First-principles data

Within HSE06, MgMoO4 (P2/c) is found to have a theoretical VBM–CBM gap of 3.72 eV. As measured, MgMoO4 (C2/m) has an optical gap of 4.97 eV (the energy at which the edge's Urbach tails converge, from 100 to 500 K, by optical absorption, on a single crystal). rhombohedral Sc2GeSe (R-3m) was studied in HSE06, where its theoretical VBM–CBM gap equals 0.00 eV.